| crystal | space group | theory | volume [Å³ per atom] | observed |
|---|---|---|---|---|
| phenakite-type lithium orthomolybdate | - | optB86b-vdW | 13.6 | volume = 13.49 Å³/atom (150 K, diffraction) |
| LiClO$_4$ (lithium perchlorate) | Pnma, #62 | PET-OMat (a learned potential that was trained on PBE), at its own relaxed structure and not DFT's | 12.6 | volume = 12.05 Å³/atom (diffraction) |
| Ru2TiGe | Fm-3m | revPBE | 14.2 | - |
| SrGeO3 | Pm-3m | BLYP | 11.8 | SrGeO3 (C2/c): volume = 15.91 Å³/atom (293 K, diffraction) |
| delta-dierbium trisulfide | - | DFT (PBE) | 23.4 | volume = 22.95 Å³/atom (diffraction) |
| hcp dysprosium | P6$_3$/mmc, #194 | BLYP | 32.9 | volume = 31.52 Å³/atom (diffraction) |
| calcite-type zinc(II) carbonate | - | optB88-vdW | 9.6 | volume = 9.39 Å³/atom (diffraction) |
| kagome Fe$_3$Sn$_2$ | - | r2SCANh | 16.9 | - |
| EuF$_3$ (europic fluoride) | Pnma, #62 | r2SCAN0 | 12.6 | volume = 12.74 Å³/atom (diffraction) |
| SrB$_6$ (strontium boride) | Pm$\bar{3}$m, #221 | MS2 | 10.4 | - |
| AsI$_3$ (arsenous iodide) | R$\bar{3}$, #148 | HSEsol | 38.5 | volume = 40.19 Å³/atom (diffraction) |
| paraelectric antimony sulphoiodide | - | vdW-DF-cx | 28.8 | volume = 29.49 Å³/atom (diffraction) |
| skutterudite cobalt triantimonide | - | MS2 | 22.9 | volume = 23.69 Å³/atom (diffraction) |
| CsCl-type RhY | - | r2SCAN+D3 | 19.6 | volume = 19.77 Å³/atom (diffraction) |
| CaZnOS (calcium zinc oxysulfide) | P6$_3$mc, #186 | DFT (PBEsol) | 16.9 | - |
| K$_2$Hg$_3$Sn$_2$S$_8$ (potassium mercury tin sulfide) | Aea2, #41 | rVV10 | 27.9 | volume = 27.20 Å³/atom (293 K, diffraction) |
| ThOSe (thorium oxide selenide) | P4/nmm, #129 | vdW-DF2 | 20.8 | volume = 18.88 Å³/atom (100 K, diffraction) |
| Ca-Mg compound CaMg$_2$ | P6$_3$/mmc, #194 | rev-vdW-DF2 | 27.8 | volume = 28.74 Å³/atom (293 K, diffraction) |
| H$_4$B$_2$O$_4$ (tetrahydroxydiborane) | P2$_1$/c, #14 | r2SCAN+D4 | 8.6 | volume = 8.98 Å³/atom (273 K, diffraction) |
| Heusler AlNi$_2$Zr | - | optB86b-vdW | 14.1 | - |
| BaNd2CuO5 | P4/mbm | PBE+D3 | 14.6 | volume = 14.52 Å³/atom (diffraction) |
| BrCuSe$_3$ | Pmna, #53 | OFR2 | 25.0 | volume = 24.80 Å³/atom (diffraction) |
| Sr$_2$AlNbO$_6$ (strontium aluminum niobate) | Fm$\bar{3}$m, #225 | r2SCAN+D3 | 11.7 | - |
| zircon-type ZrSiO$_4$ | - | HSE06+D3 | 10.7 | volume = 10.97 Å³/atom (diffraction) |
| cubic Laves phase Co$_2$Zr | - | r2SCAN+D3 | 13.7 | volume = 13.89 Å³/atom (diffraction) |
| BiTeI | P3m1 | optB86b-vdW | 38.1 | - |
| PbHfO3 | Pbam | r2SCAN0 | 14.0 | volume = 14.10 Å³/atom (100 K, diffraction) |
| Na2ZnSn2S6 | Fdd2 | BEEF-vdW | 26.8 | volume = 25.28 Å³/atom (293 K, diffraction) |
| CeRhAs (cerium rhodium arsenide) | Pnma, #62 | vdW-DF2 | 22.8 | volume = 19.92 Å³/atom (diffraction) |
| β-K2SO4-type dibarium silicate | - | r2SCAN+D3 | 15.8 | volume = 15.84 Å³/atom (diffraction) |
| NaInO$_2$ (sodium indate) | R$\bar{3}$m, #166 | r2SCAN meta-GGA | 12.4 | - |
| cubic cadmium monosulfide | F$\bar{4}$3m, #216 | HSE06+D3 | 24.5 | volume = 24.81 Å³/atom (diffraction) |